## Cr3C (space group Pnma)
DFT-r2SCAN results
theoretical Eg: 0.0 eV

## C4 N5 S3 (space group P1̄), +1% equibiaxial strain in (100)
HSE06+D3(BJ) results
theoretical Eg: 0.0 eV

## Mn1 Pd4 (space group P1̄), uniaxial [010] strain of +1%
DFT-r2SCAN results
theoretical Eg: 0.0 eV

## gamma-GaSe (space group R3m), +0.5% uniaxial strain along [11-20]
r2SCANh results
theoretical Eg: 1.9 eV
experimental value: unstrained GaSe (R3m): band gap 2.1 eV (Photoluminescence)